Computed values

Task: estimate the EAM (force field) result for bcc iron (+3% isotropic strain within the (001) plane).
Answer: volume 12.0 Å3/atom
As measured, unstrained Fe (Im-3m) has a volume of 11.73 Å³/atom (diffraction).

Q: What does MACE-MPA-0 (machine-learned potential) give for CoAg₂Al₃ (P3m1) (-3% [11̄00] uniaxial strain)?
A: The volume is 15.1 Å3/atom.

Q: What does PBE+U give for CaCoCrO₄ (Pnma)?
A: The volume is 10.1 Å3/atom.

Q: What does PBEsol give for titanium monosulfide (P6̄m2)?
A: The volume is 14.3 Å3/atom.
Measurements on TiS (R-3m) find a volume of 14.86 Å³/atom (diffraction).

Task: estimate the RPBE result for hcp magnesium (1 GPa).
Answer: volume 23.0 Å3/atom
Experiment gives Mg (P63/mmc) at ambient pressure a volume of 23.24 Å³/atom (diffraction).

Task: estimate the PBEsol result for TaTiSi₂ (R3̄m).
Answer: volume 16.2 Å3/atom

Task: estimate the rigid-ion Morse (force field) result for Li2NiZrO4 (C2/m).
Answer: volume 10.2 Å3/atom

Task: estimate the EDIP (force field) result for SiC (P3m1) (+1.5% biaxial strain in the (10-10) plane).
Answer: volume 10.6 Å3/atom
Measurements on unstrained SiC (R3m) find a volume of 10.33 Å³/atom (diffraction).

Task: estimate the PET-MAD-S 1.6 (machine-learned potential) result for HgCdSeTe (R3m).
Answer: volume 32.3 Å3/atom

Q: What does r2SCAN+rVV10 give for Re₂S₃Se (P3m1)?
A: The volume is 18.5 Å3/atom.

Q: What does PBEsol give for TiV₄Mo (F4̄3m) (+1.6% [001] uniaxial strain)?
A: The volume is 14.1 Å3/atom.

Task: estimate the PET-OMat-S (machine-learned potential) result for tungsten phosphide (P6̄m2).
Answer: volume 14.6 Å3/atom
Measurements on WP (Pnma) find a volume of 14.39 Å³/atom (diffraction).

Task: estimate the MACE-MPA-0 (machine-learned potential) result for BeZn₃Te₄ (Cm) (+2% [001] uniaxial strain).
Answer: volume 28.2 Å3/atom

Q: What does PBE+D3(BJ) give for AlBSb₂ (P6̄m2)?
A: The volume is 29.1 Å3/atom.

Task: estimate the PET-OMat-S (machine-learned potential) result for rhombohedral bismuth ferrite (-1% isotropic strain within the (101̄0) plane) (remark: not the ground state).
Answer: volume 12.8 Å3/atom
Measurements on unstrained BiFeO3 (R3c) find a volume of 12.36 Å³/atom (296 K, diffraction).

Q: What does CHGNet 0.3.0 (machine-learned potential) give for HgCd2Zn2S5 (R3m)?
A: The volume is 23.8 Å3/atom.

Q: What does PET-OMat-S (machine-learned potential) give for Cs2O (R-3m) (-2% biaxial strain in the (0001) plane)?
A: The volume is 38.1 Å3/atom.
Experimentally, unstrained Cs2O (R-3m) has a volume of 33.10 Å³/atom (diffraction).

Q: What does PBE give for Cr₆FeNi (Pm3̄)?
A: The volume is 11.4 Å3/atom.

Task: estimate the SevenNet-0 (machine-learned potential) result for FeCoNi (I4mm) (remark: doubtful: it relaxed to a cell whose proportions differ from the given one's by over 8%).
Answer: volume 10.9 Å3/atom

Task: estimate the PBE+D3(BJ) result for NbWS₄ (P6̄m2) (+1.5% isotropic strain within the (0001) plane).
Answer: volume 18.5 Å3/atom

Q: What does PBE give for B2 NiGa?
A: The volume is 12.5 Å3/atom.
In the lab, it shows a volume of 12.02 Å³/atom (diffraction).

Task: estimate the r²SCAN result for diamond-cubic germanium.
Answer: volume 22.8 Å3/atom
In experiments on it, the volume is 22.64 Å³/atom (298 K, diffraction).

Task: estimate the PBEsol result for Pt₃NiGe₂Si₂ (Pm).
Answer: volume 14.8 Å3/atom

Q: What does PBEsol give for CdAl₄O₇ (C2/c)?
A: The volume is 12.2 Å3/atom.

Task: estimate the PBEsol result for Co₃PtPd₈Ni₄ (R3m) (16 GPa).
Answer: volume 12.2 Å3/atom

Task: estimate the LDA result for NaCl-type barium telluride (+1.2% [001] uniaxial strain).
Answer: volume 41.0 Å3/atom
Experiment gives unstrained BaTe (Fm-3m) a volume of 42.62 Å³/atom (diffraction).

Task: estimate the PBE+D3(BJ) result for lithium indium oxide (R3̄m) (+1.5% [0001] uniaxial strain).
Answer: volume 11.2 Å3/atom

Task: estimate the PBE+D3(BJ) result for Sn5S8Se2 (P-3m1) (P-3m1 order with 10% unlike pairs).
Answer: volume 23.0 Å3/atom

Task: estimate the r²SCAN result for Na₂Au₂TeSe (P4mm) (1 GPa).
Answer: volume 22.7 Å3/atom

Task: estimate the LAK result for LiMgH₂ (P4/mmm).
Answer: volume 12.2 Å3/atom

Task: estimate the PET-OMat-S (machine-learned potential) result for In₂AsP (P3m1) (+1% isotropic strain within the (0001) plane).
Answer: volume 28.5 Å3/atom

Task: estimate the PBE+D3(BJ) result for FePSe₃ (R3̄) (-1.2% isotropic strain within the (0001) plane) (remark: doubtful).
Answer: volume 18.6 Å3/atom
In experiments on unstrained FePSe3 (R3), the volume is 22.43 Å³/atom (diffraction).